[PBEsol] CrNiSi (Pnma), spin spiral with a rotation angle of 90°: net magnetic moment = 0.00 μB/atom
[TASK] D019 Fe3Ga (P63/mmc), under uniaxial strain of -1% in the [0001] direction: net magnetic moment = 1.89 μB/atom
[PBEsol] Co4Pt5In (P4/mmm): net magnetic moment = 0.91 μB/atom
[rev-vdW-DF2] Mn2SnPb3 (Fmm2), +1.2% isotropic strain within the (001) plane: net magnetic moment = 0.94 μB/atom
[r2SCAN] NbFe2Co8 (C2/m), sheared by +5.4% between the [010] and [100] axes: net magnetic moment = 1.56 μB/atom
[r²SCAN+rVV10] H4CoO2F2 (C2/m): net magnetic moment = 0.33 μB/atom
[PBEsol+SOC] CaCoS2O8 (C2/m), ferromagnetic alignment: net magnetic moment = 0.25 μB/atom
[HSE06] Co (Pm-3n) (remark: doubtful: the run may have ended in a false, metastable or unconverged electronic or spin state): net magnetic moment = 2.01 μB/atom; vs measured: Co (P63/mmc): saturation moment per atom 1.715 μB (single crystal, Magnetic balance from -183 degC up)
[LDA] CrBiTe2 (R-3m): net magnetic moment = 0.00 μB/atom
[PBEsol+SOC] NpSb2 (Cmce): net magnetic moment = 1.10 μB/atom
[r²SCAN+D3(BJ)] HfZrVS6 (Cm), spins alternating (110) planes: net magnetic moment = 0.00 μB/atom
[MGGAC] BaMnBi2O8 (C2/m): net magnetic moment = 0.25 μB/atom
[HSE06] Co5Al (P4/mmm), fixed Pt5Al cell: net magnetic moment = 1.71 μB/atom
[LDA] Mn2FeSn (P4/mmm), fixed Mn2FeGe cell: net magnetic moment = 1.33 μB/atom; vs measured: unstrained Mn2FeSn (alloy, P63/mmc): saturation moment per atom 1.045 μB (5 K, neutron powder diffraction)
[PBEsol] RuCoO3 (R-3) (remark: doubtful: the smearing may have much effect on the result): net magnetic moment = 0.19 μB/atom
[rMGGAC] FeCo2InN (P4/mmm): net magnetic moment = 0.80 μB/atom